We ran r2SCAN+rVV10 on CsSc₁₂Si₂Te₁₂ in P2₁/m, No. 11 and found that its formation enthalpy is -1.31 eV atom⁻¹.

We ran r²SCAN on Cu2Ta4O11 in C2/c and found that its net spin moment is 0.00 μB per atom.

We ran r²SCAN on MnTi₃N₄ in Pm3̄m, No. 221 and found that its bulk modulus K is 266 GPa.

We ran r²SCAN on an YHf₂GaN(023) slab in Cmcm, No. 63 and found that its electron work function is 3.79 eV.

When a Zn₁₅Sn₈GeSi₈As₃₂(201) slab in P4̄, No. 81 is calculated with r²SCAN, the surface formation energy is 0.74 J/m2.

We ran r²SCAN on Zr₂₅Te₄₈ in P2/m, No. 10 and found that its bulk modulus K is 24 GPa.

We ran GGA-PBEsol on Ba3In2N4 in C2/c (compare: mixture) and found that its volume V from the PBE functional revised for solids (PBEsol) is 19.57 Å^3/atom and its E_f (PBEsol) is -0.371 eV atom⁻¹.

We ran HSE on TlPt₃O₄ in Fm3̄m, No. 225 and found that its computed bandgap is 2.39 eV.

When RbGaH₃ in P2₁/c, No. 14 is calculated with HSE, the computed min. direct gap is 4.56 eV.

We ran r²SCAN on Hf₃RuSi₃ in Cmcm, No. 63 and found that its average volume per atom is 16.4 Å^3/atom.

We ran an estimate of Ce³⁺'s light (PBEsol ΔSCF and a learned potential's force constants) on Li2LaAlO4 in I-42m and found that its estimated Stokes shift of the Ce³⁺ emission is 0.20 eV and its estimated PL linewidth of each Ce(III) doublet component at T = 300 K is 184 meV.

When an AgAlTe₂(110) slab in I4̄2d, No. 122 is calculated with r²SCAN, the IP is 5.62 eV.

When the (001) surface of SrZr4N6 in P2/m is calculated with r²SCAN (remark: may be polar), the surface formation energy is 1.94 J/m2.

We ran r2SCAN+rVV10 on a LiRh₄In₅(312̄) slab in C2/m, No. 12 and found that its electron work function is 4.53 eV.

We ran r²SCAN on NaV2O5 in Pnma and found that its calculated density is 3.26 g/cm^3, its energy above the convex hull of competing phases is -15 meV atom⁻¹ and its cohesive energy per atom is 5.65 eV atom⁻¹. Experimentally, NaV2O5 (α', Pmn21) has a density of 3.42 g/cm³ (directly measured density).

When Ir₂₃Ge₃O₃ in P1̄, No. 2 is calculated with r²SCAN, the net spin moment is 0.00 μB per atom.

We ran r2SCAN+rVV10 on Cs₂NiAl₄Si₂ in I4/mmm, No. 139 and found that its average surface energy of the equilibrium crystal shape is 0.25 J/m2, its Wulff area fraction of the main facet family is 77 %, its flatness of the equilibrium crystal shape is 5.94, its particle elongation (Gibbs–Wulff construction) is 1, its equilibrium morphology sphericity is 0.56 and its formation energy of a 5 nm nanoparticle is -0.161 eV atom⁻¹.

When TaSi₂N₄ in P6₃/mmc, No. 194 is calculated with r²SCAN, the bulk modulus K is 109 GPa.

When a Ti₂MoSi(221) slab in F4̄3m, No. 216 is calculated with r²SCAN, the surface formation energy is 2.00 J/m2.

When Sr₂Si₅N₈ in Pmn2₁, No. 31 is calculated with PBEsol, at the excited state's structure, the energy depth of the 5d state of trivalent cerium below the conduction-band edge is 1.31 eV.

When Y6Ge4SiTe in Cmcm is calculated with r²SCAN, the elastic shear modulus is 51 GPa and the tensile modulus is 125 GPa.

We ran r²SCAN on Cd4SnGe3N8 in P1 and found that its calculated density is 6.80 g/cm^3 and its cohesive energy per atom is 3.64 eV atom⁻¹.

When Be₃ZnGa₄As₄Te₄ in P222₁, No. 17 is calculated with r2SCAN+rVV10, the computed bandgap is 1.68 eV.

When Hf₆N₂Po in C222₁, No. 20 is calculated with GGA-PBEsol, the average volume per atom is 17.6 Å^3/atom.

When BiIrSe in Pbca, No. 61 is calculated with r2SCAN+rVV10, the net spin moment is 0.00 μB per atom.

We ran r²SCAN on wurtzite MgS in P6₃mc, No. 186 and found that its energy of the next band above the CBM at the same k-point, relative to the CBM is 1.27 eV, its minimum VB1–VB2 splitting over states near the VBM is 0.03 eV, its smallest principal effective mass of holes is 0.59 m0, its hole effective mass in the heaviest direction is 3.30 m0, its energy separation between the VBM and the opposite-spin valence band edge is 0.00 eV and its energy separation to the next band at the valence band maximum is 0.12 eV.

When AlTaO₄ in P2/c, No. 13 is calculated with HSE, the average volume per atom is 10.0 Å^3/atom. Measurements on AlTaO4 (C2/m) find a volume of 11.73 Å³/atom (diffraction).

We ran r²SCAN on Zr₃₅TiNi₁₁BiN₁₂ in Pmm2, No. 25 and found that its elastic shear modulus is 80 GPa and its tensile modulus is 206 GPa.

When Sr₃PbAl₂Sb₂O₁₂ in Pn3̄m, No. 224 is calculated with r²SCAN, the average volume per atom is 11.8 Å^3/atom.

When CeSmN₂ in R3̄m, No. 166 is calculated with r²SCAN, the average volume per atom is 16.2 Å^3/atom.

We ran G0W0 with the Bethe-Salpeter equation (from r2SCAN) on BeO in Fm-3m (remark: estimated for the indirect exciton, with the direct one at 11.36 eV) and found that its computed Eg^opt (G0W0+BSE) is 11.08 eV. When BeO (P63mc) is measured, the band gap is 10.6 eV.

We ran HSE on KTaO3 in Pm-3m and found that its net spin moment is 0.00 μB per atom.